Simulation summary

Crystal, Space group, Method, Remark, Volume [Å³ per atom], experimental value
MgHf4N5, "I4/m, No. 87", PBEsol, -, 11, -
IrPb4, "P4/nbm, No. 125", r²SCAN, -, 27, -
FePdNi2Pt, "P1, No. 1", EAM (force field), -, 12, -
Rb2ScSbTe4, P2/m, PBEsol, -, 35, -
zinc cyanamide (ZnCN2), "I-42d, No. 122", r2SCAN+D3(BJ), -, 13, "volume = 13.16 Å³/atom (293 K, diffraction)"
Ti5Co6Zn, "Immm, No. 71", PBEsol, -, 12, -
ZrAuIn, "F-43m, No. 216", r²SCAN, -, 23, -
CaOCl, "C2/m, No. 12", rev-vdW-DF2, -, 19, -
barium hexafluorostannate (BaSnF6), "Fm-3m, No. 225", LDA, -, 23, -
CuPb2, "Fm-3m, No. 225", r²SCAN, -, 25, -
CdGe2O5, "P-1, No. 2", MACE-MPA-0 (machine-learned potential), doubtful, 12, -
La4RhIn, C2/c, r²SCAN, -, 31, -
Fr2ScAgCl6, "Fm-3m, No. 225", PET-MAD-S 1.6+D3(BJ) (machine-learned potential), -, 28, -
Zn6S5Se, C222, PBEsol, -, 20, -
SrAg2SeTe, "P3m1, No. 156", MACE-MPA-0 (machine-learned potential), -, 28, -
HgMg2TeSSe, "Pm, No. 6", PBEsol, -, 28, -
Hf2GaC, "Cmcm, No. 63", r²SCAN, -, 16, -
V3Al, "P4/mmm, No. 123", PBEsol, -, 14, -
Cu12Al3Sn, P-6m2, PBEsol, -, 13, -
Ti3Au3Zn3Al2Ga, "P-1, No. 2", PBEsol, -, 15, -
Fr4K2ICl5, P-3m1, r²SCAN, -, 43, -
Rb2TeBr4I2, "I4/m, No. 87", r²SCAN, -, 39, -
Cs2PtIClBr2, "Pm, No. 6", r2SCAN+D3(BJ), -, 41, -
Pb2TiNbO6, "P4/mmm, No. 123", r²SCAN, -, 13, -
Be3SeS2, C2/m, r2SCAN+D3(BJ), -, 17, -
thorium oxyselenide (ThOSe), "P4/nmm, No. 129", MACE-MPA-0 (machine-learned potential), -, 19, "volume = 18.88 Å³/atom (100 K, diffraction)"
ZrTa5Ir2, "P-4m2, No. 115", r²SCAN, -, 17, -
CeCd3, "I4/mmm, No. 139", PET-OMat-S (machine-learned potential), -, 25, -
Zn8N4HF3, "C222, No. 21", r²SCAN, -, 11, -
Cu2ZnGeTe3Se, "Cm, No. 8", PBEsol, -, 25, -
K4Mg4As2BiSb, "I4mm, No. 107", HSE06, -, 30, -
AgZnPSO3, P1, PBEsol, -, 16, -